Simulation summary

* alpha-NaH2N [Fddd]: r²SCAN atomic volume 11.2 A^3/atom; vs experimental value: volume = 11.79 Å³/atom (diffraction)
* Al₃N₂As [P3m1, trigonal]: PET-OMAD-S (machine-learned potential) atomic volume 13.8 A^3/atom
* SnSi3 [Fmm2]: PBEsol atomic volume 24.5 A^3/atom
* KNa3Te2 [P-4m2]: SCAN atomic volume 35.0 A^3/atom